DFT results

We ran HSE06 on KYTe$_{2}$ (space group #166) and found that its computed lowest direct bandgap is 3.02 eV.
We ran HSE06 on SnF$_{3}$ (space group #148) and found that its computed lowest direct bandgap is 4.75 eV.
When RbScS$_{2}$ (space group #166) is calculated with HSE06, the computed lowest direct bandgap is 3.69 eV.
When Li2PdF4 (space group I4/m) is calculated with HSE06, the computed lowest direct bandgap is 4.24 eV.
We ran HSE06 on SrZn$_{2}$As$_{2}$ (space group #164) and found that its computed lowest direct bandgap is 1.15 eV.
When CsAlTe$_{2}$ (space group #15) is calculated with HSE06, the computed lowest direct bandgap is 3.08 eV.
We ran HSE06 on BaCu$_{2}$SeS (space group #62) and found that its computed lowest direct bandgap is 1.88 eV.
We ran HSE06 on Li$_{2}$ZnO$_{2}$ (space group #137) and found that its computed lowest direct bandgap is 4.28 eV.
When KLiNb$_{2}$O$_{4}$ (space group #164) is calculated with r²SCAN, the computed lowest direct bandgap is 1.77 eV.
We ran HSE06 on Ba$_{2}$SmSbO$_{6}$ (space group #225) (remark: 4f levels left out) and found that its computed lowest direct bandgap is 5.93 eV.
When cubic strontium fluoride (space group #225) is calculated with r²SCAN+rVV10, the computed lowest direct bandgap is 7.62 eV.
We ran HSE06 on pyrochlore Hg$_{2}$Ta$_{2}$O$_{7}$ and found that its computed lowest direct bandgap is 2.68 eV.
When CuAlSeS (space group Pmc21) is calculated with HSE06, the computed lowest direct bandgap is 2.33 eV.
When Ca$_{2}$Ag$_{3}$TaO$_{6}$ (space group #12) is calculated with HSE06, the computed lowest direct bandgap is 3.26 eV.
When LiB$_{4}$O$_{2}$N$_{3}$ (space group #42) is calculated with HSE06, the computed lowest direct bandgap is 2.39 eV.
When Hf$_{6}$CBr$_{12}$ (space group #148) is calculated with HSE06, the computed lowest direct bandgap is 0.97 eV.
When PbFCl-type barium fluoride bromide is calculated with HSE06, the computed lowest direct bandgap is 6.07 eV. In the lab, BaBrF (P4/nmm) shows a band gap of 8.3 eV (excitation spectrum threshold).
When La$_{2}$AsO$_{2}$ (space group #2) is calculated with HSE06, the computed lowest direct bandgap is 1.41 eV.
When ThOBr2 (space group R3m) is calculated with r²SCAN+rVV10, the computed lowest direct bandgap is 3.40 eV.
We ran HSE06 on CuPN$_{2}$ (space group #166) and found that its computed lowest direct bandgap is 2.03 eV.
We ran HSE06 on ordered Ge$_{0.75}$Si$_{0.25}$O$_{2}$ (space group #14) and found that its computed lowest direct bandgap is 4.34 eV.
We ran HSE06 on strontium niobium oxynitride (SrNbO$_{2}$N) (space group #46) and found that its computed lowest direct bandgap is 2.54 eV. Experiment gives SrNbO2N (alloy, I4/mcm) a band gap of 1.9 eV (optical absorption edge).
When Rb$_{2}$CdSiO$_{4}$ (space group #20) is calculated with HSE06, the computed lowest direct bandgap is 4.45 eV.
We ran HSE06 on niobium dioxide bromide (NbO$_{2}$Br) (space group #62) and found that its computed lowest direct bandgap is 2.83 eV.
We ran HSE06 on Hg3O2Cl2 (space group P21/c) and found that its computed lowest direct bandgap is 1.34 eV.
We ran HSE06 on calcium antimonide (Ca$_{3}$Sb$_{2}$) (space group #62) and found that its computed lowest direct bandgap is 1.32 eV.
We ran HSE06 on Na$_{3}$AlBr$_{6}$ (space group #148) and found that its computed lowest direct bandgap is 4.70 eV.
We ran HSE06 on NaAlTe$_{2}$ (space group #122) and found that its computed lowest direct bandgap is 3.09 eV.
We ran HSE06 on cubic spinel cadmium indate and found that its computed lowest direct bandgap is 2.61 eV.
We ran HSE06 on YPS4 (space group P-1) and found that its computed lowest direct bandgap is 3.15 eV.
When Cs3Sc2I9 (space group P63/mmc) is calculated with HSE06, the computed lowest direct bandgap is 2.99 eV.
When lithium metasilicate (Li$_{2}$SiO$_{3}$) (space group #36) is calculated with PBEsol, the computed lowest direct bandgap is 5.49 eV.